DFT results

Task: estimate the CAM-B3LYP result for jeppeite (potassium hexatitanate) (on the r2SCAN structure).
Answer: calculated band gap 7.62 eV
When K2Ti6O13 (C2/m) is measured, the band gap is 3.5 eV (powder).

Q: What does r²SCANh give for Ag2GeS3 in Cmc2_1, no. 36 (on the r2SCAN structure)?
A: The calculated band gap is 1.56 eV.
In the lab, it shows a band gap of 2.04 eV (powder, UV-vis diffuse reflectance).